{"formula": "GaZnCo", "sg": "P4/nmm", "case": "double counting: fixed, bands: pbesol, kelvin: 600", "xc": "PBEsol+DMFT at 600 K with a fixed double counting, paramagnetic", "paramagnetic DMFT band gap [eV]": 0.0, "ratio of the DMFT effective mass to the band mass": 1.76, "γ per formula unit (DMFT) [mJ/(mol K²)]": 14.9, "maximum persistent local moment μ_loc (one Cartesian component, paramagnetic DMFT) [μ_B]": 0.37, "largest single-axis instantaneous local moment from dynamical mean-field theory [μ_B]": 1.37}
{"formula": "Re₂C", "sg": "P6₃/mmc", "xc": "r2SCAN", "mean atomic volume [Å3/atom]": 12}
{"formula": "FeBa₂O₃Br", "sg": "P4/nmm", "xc": "derived from the RPA on the spins' coupling (on r2SCAN+U's orbitals)", "RPA stabilization energy of the lowest antiferro- or ferrimagnetic order over FM [meV per magnetic atom]": 132}
{"formula": "KBiP2S6", "sg": "P21", "observed": "band gap = 2.3 eV (powder, 295 K, UV-vis diffuse reflectance)", "xc": "HSE06", "calculated E_gap [eV]": 3.1}
{"formula": "Cr5Al8", "sg": "R3m", "observed": "formation enthalpy = -197 kJ/mol, or -0.157 eV/atom (γ2)", "xc": "r2SCAN", "E_f [eV/atom]": -0.1}
{"formula": "Lu2Co3Ru", "sg": "R-3m", "xc": "r2SCAN", "net spin moment [μB per atom]": 0.8}
{"formula": "Mg4FeO5", "sg": "C2/m", "xc": "r2SCAN+U", "E_f [eV/atom]": -2.7}
{"formula": "BiTlLi₂", "sg": "Fm3̄m", "xc": "r2SCAN", "E_f [eV/atom]": -0.4}